selenium(IV) oxide (SeO2) (P212121) | r2SCAN meta-GGA | volume 15.2 Å³/atom; vs measured: SeO2 (P42/mbc): volume 14.65 Å³/atom (173 K, diffraction)
Bi3Al3KCs2H3 (R3) | HSE06 hybrid DFT | volume 29.2 Å³/atom
L12 TaCo3 (Pm-3m), +1.5% biaxial strain in the (001) plane | vdW-DF3-opt1 | volume 11.8 Å³/atom; vs measured: unstrained TaCo3 (Pm-3m): volume 12.36 Å³/atom (diffraction)
RhAuCu4 (F-43m) | HISS | volume 13.0 Å³/atom